Computed values

We ran rev-vdW-DF2 on GeScSb₃Te₇ (P3m1) and found that its volume per atom is 31.1 Å^3/atom.

When rutile tin(IV) oxide (+1.2% biaxial strain in the (110) plane) is calculated with rigid-ion Morse (force field) (remark: without LO-TO splitting), the ω_max(Γ) is 838 cm-1. When unstrained SnO2 (rutile, P42/mnm) is measured, the highest zone-centre phonon is 779.5 cm⁻¹ (powder, 80 K, Raman spectroscopy).